Calculated properties

With r2SCAN, we obtain for LiYRhAs [F-43m] (on the lattice of LiYRhSb) a mean NN distance of 2.867 angstrom and a ⟨dNN⟩ (As site, 8-fold coordination) of 2.867 angstrom.
With MN12-SX, we obtain for MnFeAl2 [P4/mmm] (+2% biaxial strain in the (100) plane) a net magnetic moment μ of 0.69 μB per atom. When unstrained MnFeAl2 (alloy, Pm-3m) is measured, the saturation moment per atom is 0.44 μB (2 K, SQUID).
Calculations on MgAu2SiSe4 [I-42m, no. 121] with HSE06 yield a calculated density of 6.372 g/cm³, a mean NN distance of 2.415 angstrom, a unit-cell edge length a of 5.835 angstrom, a c of 11.67 angstrom and a ⟨dNN⟩ (Au site, 4-fold coordination) of 2.607 angstrom.
With r2SCAN+rVV10, we obtain for CdSn3O4 [Pmm2, no. 25] a heat of formation of -1.31 eV per atom.